DFT-PBEsol run on Co2Si-type dinickel germanide, -2.25% biaxial strain in the (001) plane finished: atomic volume = 11.4 Å³/atom
DFT-PBEsol run on Hf3O8Zr (No. 65) finished: atomic volume = 10.6 Å³/atom
DFT (LDA) run on layered lithium niobite, +3% biaxial strain in the (0001) plane finished: atomic volume = 9.7 Å³/atom; vs experiment: unstrained LiNbO2 (P63/mmc): volume 9.66 Å³/atom (diffraction)
DFT-PBEsol run on GaSTeTl (No. 69), at 1 GPa finished: atomic volume = 24.0 Å³/atom
DFT-PBEsol run on GeRu4Si3 (No. 146) finished: atomic volume = 13.2 Å³/atom
PET-OMat-S (machine-learned potential) run on bismuth niobate (BiNbO4) (No. 65) finished: atomic volume = 14.7 Å³/atom; vs experiment: BiNbO4 (P-1): volume 13.55 Å³/atom (diffraction)
PET-OMat-S (machine-learned potential) run on Co3Cu (P4/mmm) finished: atomic volume = 11.1 Å³/atom
DFT-r2SCAN run on tetragonal Ruddlesden-Popper Hf2O7Sr3 (No. 139), +0.8% biaxial strain in the (001) plane finished: atomic volume = 14.9 Å³/atom